Simulation summary

MgTiCuZn (F-43m), at 15 GPa | PET-OMat-S (machine-learned potential) | V/N 13.6 Å^3/atom
MnF2Cl2 (P2/c), at 4.5 GPa | rVV10 | V/N 15.8 Å^3/atom
ordered CdSn<sub>0.5</sub>Ge<sub>0.5</sub>As<sub>2</sub> (I-4) | PBEsol | V/N 26.4 Å^3/atom
KH (P6<sub>3</sub>/mmc) | PET-OMAD-S (machine-learned potential) | V/N 21.9 Å^3/atom [experiment: KH (Fm-3m): volume 23.15 Å³/atom (diffraction)]
Y2ScAlN4 (Pmmm) | r2SCAN+SOC | V/N 12.6 Å^3/atom
Gd<sub>3</sub>CsNa<sub>2</sub>S<sub>6</sub> (C2/m) | r²SCAN | V/N 26.4 Å^3/atom
ordered Ge<sub>0.125</sub>Si<sub>0.875</sub> (P-4m2), uniaxially strained by -3% along [001] | WC | V/N 20.2 Å^3/atom
BaFeSO (P2<sub>1</sub>/m) | HSE06 | V/N 20.0 Å^3/atom
CsLi<sub>2</sub>F<sub>3</sub> (I4/mmm) | HSE06 | V/N 13.7 Å^3/atom
Ta<sub>3</sub>Pd (Cmmm) | HSEsol | V/N 16.7 Å^3/atom
Mg3Au2Cu (Cmmm) | HSE06 | V/N 17.1 Å^3/atom
CsIn<sub>4</sub>I<sub>5</sub> (I4/m) | r²SCAN | V/N 45.9 Å^3/atom
Bi<sub>3</sub>Sb<sub>3</sub>WO<sub>12</sub> (R3) | AM05 | V/N 15.2 Å^3/atom
Ta2Co (I4/mcm), -3% biaxial strain in the (001) plane | EAM (force field) | V/N 15.4 Å^3/atom [experiment: unstrained Ta2Co (I4/mcm): volume 15.49 Å³/atom (diffraction)]
Zr<sub>3</sub>NiCu<sub>2</sub>Al<sub>3</sub> (P-62m) | rMS-RPBEl | V/N 16.4 Å^3/atom
L12-ordered Pt<sub>3</sub>Co | PET-OMat-S (machine-learned potential) | V/N 14.6 Å^3/atom [experiment: volume 14.06 Å³/atom (diffraction)]
Ta2VMo (Fm-3m) | PBEsol | V/N 15.9 Å^3/atom
Rb<sub>2</sub>CdF<sub>6</sub> (Fm-3m) | MS-PBEl | V/N 20.4 Å^3/atom
Li<sub>6</sub>S<sub>2</sub>Se (I4/mmm), +1.5% (001) biaxial strain | PBEsol | V/N 16.2 Å^3/atom
Mg2Bi3As (C2) | rVV10 | V/N 31.8 Å^3/atom
CaMn<sub>3</sub>O<sub>6</sub> (R3) | HSE06 | V/N 10.8 Å^3/atom [experiment: CaMn3O6 (P21/c): volume 10.85 Å³/atom (diffraction)]
Pd<sub>5</sub>In (P-62m) | r²SCAN | V/N 15.6 Å^3/atom
HfNi<sub>2</sub>Ga (Immm) | BEEF-vdW | V/N 14.2 Å^3/atom [experiment: HfNi2Ga (Fm-3m): volume 13.81 Å³/atom (diffraction)]
InGaAlN3 (Cm) | PBEsol | V/N 12.2 Å^3/atom
beta-AgMgSb | MS-B86bl | V/N 22.2 Å^3/atom [experiment: AgMgSb (I-4c2): volume 22.27 Å³/atom (diffraction)]
Sc<sub>3</sub>AgIr<sub>2</sub> (P-3m1) | PET-OMAD-S (machine-learned potential) | V/N 17.0 Å^3/atom
Mo<sub>3</sub>In (Pm-3n) | r²SCAN | V/N 16.5 Å^3/atom
ScAu (P4/nmm) | HSE06 | V/N 20.5 Å^3/atom [experiment: ScAu (Pm-3m): volume 19.14 Å³/atom (diffraction)]
Lu<sub>4</sub>CS<sub>3</sub> (I4/mmm) | HSE06 | V/N 18.6 Å^3/atom
BeLiVO4 (I-4) | SevenNet-l3i5 (machine-learned potential) | V/N 11.6 Å^3/atom
YNiB<sub>2</sub> (Amm2), 6 GPa | r2SCAN+rVV10+SOC | V/N 13.0 Å^3/atom
La<sub>4</sub>Hf (R-3m), 2 GPa | optB88-vdW | V/N 32.4 Å^3/atom